Computed values

Within r²SCAN, Sb replacing Te (next to 2 Cd and 2 Zn) in CdZn3STe3 (space group Pmm2) (1-in-12 replacement) (remark: doubtful: the moment doesn't fit the electron count, so bands are partly filled on this k-mesh) is found to have a calculated widest band gap in the vicinity of the Fermi level of 0.457 eV and a calculated energy of the lowest unoccupied state relative to the highest occupied state of 0.000 eV. Mn substituting for Cu in CuAlTe2 (space group I-42d) (1 in 8) was studied in HSE, where its calculated widest band gap in the vicinity of the Fermi level equals 1.603 eV, its calculated energy of the lowest unoccupied state relative to the highest occupied state equals 0.000 eV, its total magnetization of the cell equals 4.001 μB and its maximum site-projected spin moment equals 4.181 μB. In the lab, undoped CuAlTe2 (chalcopyrite, I-42d) shows a band gap of 2.06 eV (300 K). Within GGA-PBEsol, Cd7ZnS2Se6 (space group Pm) is found to have a calculated widest band gap in the vicinity of the Fermi level of 0.602 eV and a calculated energy of the lowest unoccupied state relative to the highest occupied state of 0.602 eV. Within HSE, Ga8P3As3Sb2 (space group Amm2) is found to have a calculated widest band gap in the vicinity of the Fermi level of 1.069 eV and a calculated energy of the lowest unoccupied state relative to the highest occupied state of 1.069 eV. Within HSE, As replacing Se (6-fold site) in BaScCuSe3 (space group Cmcm) (1-in-18 replacement) is found to have a calculated widest band gap in the vicinity of the Fermi level of 1.289 eV and a calculated energy of the lowest unoccupied state relative to the highest occupied state of 0.000 eV. Within DD-PBE0, Pt replacing Si (site 1 of 2) in SiO2 (space group P212121) (6.25% Pt substitution) (remark: doubtful) is found to have a calculated widest band gap in the vicinity of the Fermi level of 4.734 eV. Measurements on undoped SiO2 (quartz, P3121) find a band gap of 9.0 eV (approximate). Al substituting for Zn in CdZnO2 (space group P-4m2) (1 in 8) was studied in HSE, where its calculated widest band gap in the vicinity of the Fermi level equals 1.258 eV and its calculated energy of the lowest unoccupied state relative to the highest occupied state equals 0.000 eV. Cu replacing Zr in c-Zr3N4 (16.7% Cu substitution) was studied in HSE, where its calculated widest band gap in the vicinity of the Fermi level equals 0.884 eV and its calculated energy of the lowest unoccupied state relative to the highest occupied state equals 0.000 eV. In experiments on undoped Zr3N4 (cubic Th3P4 type, I-43d), the band gap is 1.6 eV (direct; spectroscopy combined with theory, soft X-ray spectroscopy). SrHfO3 (space group Cmcm) was studied in DD-RSH-CAM, where its calculated widest band gap in the vicinity of the Fermi level equals 6.862 eV and its calculated energy of the lowest unoccupied state relative to the highest occupied state equals 6.862 eV. Measurements on SrHfO3 (cubic perovskite, Pm-3m) find a band gap of 6.1 eV. Within HSE, As replacing O in double perovskite MgLa2GeO6 (1-in-18 replacement) is found to have a calculated widest band gap in the vicinity of the Fermi level of 1.544 eV and a calculated energy of the lowest unoccupied state relative to the highest occupied state of 0.000 eV. Al replacing Sn in LiNbOsSn (space group F-43m) (12.5% Al substitution) was studied in r2SCAN+SOC, where its calculated widest band gap in the vicinity of the Fermi level equals 0.397 eV and its calculated energy of the lowest unoccupied state relative to the highest occupied state equals 0.000 eV. Within HSE, AgGa3As2Se2 (space group P-4m2) is found to have a calculated widest band gap in the vicinity of the Fermi level of 0.977 eV and a calculated energy of the lowest unoccupied state relative to the highest occupied state of 0.977 eV. Zn substituting for Hg (site 1 of 2) in LiHg2AlSe4 (space group I-4) (1 in 10) was studied in HSE, where its calculated widest band gap in the vicinity of the Fermi level equals 2.000 eV and its calculated energy of the lowest unoccupied state relative to the highest occupied state equals 2.000 eV. Sb replacing As in CsAsH (space group C2/m) (1-in-12 replacement) was studied in HSE, where its calculated widest band gap in the vicinity of the Fermi level equals 1.196 eV and its calculated energy of the lowest unoccupied state relative to the highest occupied state equals 1.196 eV. Cl replacing Te (3-fold site) in Chevrel-phase Mo3Te4 (1-in-16 replacement) was studied in HSE, where its calculated widest band gap in the vicinity of the Fermi level equals 1.104 eV and its calculated energy of the lowest unoccupied state relative to the highest occupied state equals 0.000 eV. Measurements on undoped Mo3Te4 (hR15, R-3) find a band gap of 0 eV (a metal, no gap). A neutral O interstitial in Sr2ScNbO6 (space group C2/m) (30-atom cell) was studied in vdW-DF-C09, where its calculated widest band gap in the vicinity of the Fermi level equals 2.928 eV and its calculated energy of the lowest unoccupied state relative to the highest occupied state equals 2.928 eV. Within revPBE0, a neutral Sb monovacancy in ScSbO4 (space group P21/c) (24-atom host supercell) is found to have a calculated widest band gap in the vicinity of the Fermi level of 3.115 eV, a calculated energy of the lowest unoccupied state relative to the highest occupied state of 3.115 eV, a total magnetization of the cell of 5 μB and a maximum site-projected spin moment of 1.096 μB. A neutral K monovacancy in RbKCd2As2 (space group P4mm) (24-atom host supercell) was studied in EV93, where its calculated widest band gap in the vicinity of the Fermi level equals 0.843 eV and its calculated energy of the lowest unoccupied state relative to the highest occupied state equals 0.000 eV. Ni replacing Sn in LiNbO3-type ZnSnO3 (space group R3c) (1-in-8 replacement) was studied in HSE, where its calculated widest band gap in the vicinity of the Fermi level equals 2.418 eV and its calculated energy of the lowest unoccupied state relative to the highest occupied state equals 2.418 eV. Experimentally, undoped ZnSnO3 (R3c) has a band gap of 3.4 eV. Bi substituting for Mg in MgO2 (space group Pa-3) (1 in 16) was studied in r2SCAN+rVV10, where its calculated widest band gap in the vicinity of the Fermi level equals 1.711 eV and its calculated energy of the lowest unoccupied state relative to the highest occupied state equals 1.711 eV. Experiment gives MgO2 (Pa-3) an optical gap of 4.41 eV (nanostructure, UV-Vis absorption). Nb replacing Ti in BaSrTiSe4 (space group P21/m) (1-in-4 replacement) was studied in HSE, where its calculated widest band gap in the vicinity of the Fermi level equals 1.405 eV, its calculated energy of the lowest unoccupied state relative to the highest occupied state equals 1.109 eV, its total magnetization of the cell equals 1 μB and its maximum site-projected spin moment equals 0.634 μB. P replacing O in cubic spinel ZnGa2O4 (1-in-16 replacement) was studied in HSE, where its calculated widest band gap in the vicinity of the Fermi level equals 1.621 eV and its calculated energy of the lowest unoccupied state relative to the highest occupied state equals 0.000 eV. Sn substituting for Si in ZnSiO3 (space group Ibam) (1 in 8) was studied in HSE, where its calculated widest band gap in the vicinity of the Fermi level equals 4.847 eV and its calculated energy of the lowest unoccupied state relative to the highest occupied state equals 4.847 eV. Within HSE, In3AlSb4 (space group Amm2) is found to have a calculated widest band gap in the vicinity of the Fermi level of 0.691 eV and a calculated energy of the lowest unoccupied state relative to the highest occupied state of 0.691 eV. Cu4TiTe4 (space group I-42m) was studied in r2SCAN+rVV10, where its calculated widest band gap in the vicinity of the Fermi level equals 1.035 eV and its calculated energy of the lowest unoccupied state relative to the highest occupied state equals 1.035 eV. Zn substituting for Tl (next to 3 F and 3 O) in Tl3TeO3F3 (space group R3) (1 in 9) was studied in HSE (remark: doubtful), where its calculated widest band gap in the vicinity of the Fermi level equals 1.427 eV. Within revM06, Mo replacing Bi in skippenite (Bi2Se2Te) (1-in-14 replacement) is found to have a calculated widest band gap in the vicinity of the Fermi level of 2.675 eV, a calculated energy of the lowest unoccupied state relative to the highest occupied state of 2.675 eV, a total magnetization of the cell of 3 μB and a maximum site-projected spin moment of 2.566 μB. Experiment gives undoped Bi2Se2Te (alloy, R-3m) a band gap of 0.25 eV (ARPES at 10-80 K). CdHg3ZnS5 (space group Cm) was studied in HSE, where its calculated widest band gap in the vicinity of the Fermi level equals 0.949 eV and its calculated energy of the lowest unoccupied state relative to the highest occupied state equals 0.949 eV. Within r²SCAN, a neutral Ag vacancy in SrAgVO4 (space group P21/m) (28-atom cell) is found to have a calculated widest band gap in the vicinity of the Fermi level of 2.878 eV and a calculated energy of the lowest unoccupied state relative to the highest occupied state of 0.018 eV. Within HSE, a neutral Rb vacancy (8-fold site) in Rb3AlF6 (space group I4/m) (30-atom cell) is found to have a calculated widest band gap in the vicinity of the Fermi level of 8.292 eV, a calculated energy of the lowest unoccupied state relative to the highest occupied state of 0.054 eV, a total magnetization of the cell of 1 μB and a maximum site-projected spin moment of 0.134 μB. Al4Sb3P (space group P-43m) was studied in HSE, where its calculated widest band gap in the vicinity of the Fermi level equals 1.484 eV and its calculated energy of the lowest unoccupied state relative to the highest occupied state equals 1.484 eV. open-framework Si (Si24) (space group Cmcm) was studied in LDA, where its calculated widest band gap in the vicinity of the Fermi level equals 0.430 eV and its calculated energy of the lowest unoccupied state relative to the highest occupied state equals 0.430 eV. In the lab, it shows a band gap of 1.3 eV (Si24, orthorhombic, direct, approximate value).